DFT results

Sn2GeSi (P3m1), at 3 GPa by PET-OMat-S (machine-learned potential) → minimum optical phonon frequency ω$_{min}$ at the Γ point (imaginary modes negative) 36.80 1/cm
PdNi$_2$ (#15), under biaxial strain of +1.6% in the (010) plane by DFT-PBE → magnetic moment 0.57 μB/atom
hexagonal-diamond Ge (#194), +2.4% strain along [11$\bar{2}$0], no Poisson relaxation by AM05 (remark: without LO-TO splitting) → highest phonon wavenumber at q = 0 (without LO–TO splitting) 280 1/cm; vs measured: unstrained Ge (4-layer polytype, P63/mmc): highest zone-centre phonon = 299 cm⁻¹ (powder, Raman)
KTl2Bi (Fm-3m) by LAK → V/N 36.7 Å³ per atom
Cd$_4$PTe$_2$Br (#25) by DFT-PBEsol → calculated electronic band gap 0.26 eV
CoPbH3 (Cmcm), at 4 GPa by rVV10 → V/N 10.7 Å³ per atom
KLiTe (P4/nmm), -1.5% biaxial strain in the (001) plane by DFT (LDA) (remark: doubtful) → hole effective mass m$_h$* harmonically averaged over directions 0.709 m0
Hf3TiO8 (P2/m), -0.5% biaxial strain in the (100) plane by DFT-PBE → distance from titanium to the furthest atom in its first coordination sphere 2.024 Å, (100) out-of-plane strain 0.605 %
B2 RhAl by DFT-PBE → compression modulus 194 GPa
IrPd$_2$NiGe$_2$ (#115) by DFT-PBE → calculated electronic band gap 0.00 eV
WMoSe$_6$ (#123) by DFT-PBE → volumetric mass density 5.168 g/cm³, mean nearest-neighbour (NN) spacing 2.468 Å, unit-cell parameter a 6.998 Å, c lattice constant 4.945 Å, mean Se-site bond distance (CN = 2) 2.473 Å
In2CuSn (C2/m), at 0.5 GPa by DFT-PBEsol → unit-cell parameter a 5.715 Å, b-axis lattice constant 3.329 Å, c lattice constant 9.501 Å, volumetric mass density 7.869 g/cm³, mean nearest-neighbour (NN) spacing 2.799 Å
T′-Nd2CuO4 (I4/mmm) by MACE-MPA-0 (machine-learned potential) → V/N 13.9 Å³ per atom; vs measured: volume = 13.57 Å³/atom (293 K, diffraction)
InGaSe$_2$ (#160), under biaxial strain of +1% in the (0001) plane by PET-OMat-S+D3(BJ) (machine-learned potential) (remark: without LO-TO splitting) → highest phonon wavenumber at q = 0 (without LO–TO splitting) 256 1/cm
HfTaNb$_2$N$_4$ (#156) by DFT (LDA) → average DOS within approximately ±0.2 eV of the Fermi level 0.179 states/eV per atom
W2CuNiAl8 (P4/mmm) by SevenNet-l3i5 (machine-learned potential) → elastic constant C$_{44}$ 58.91 GPa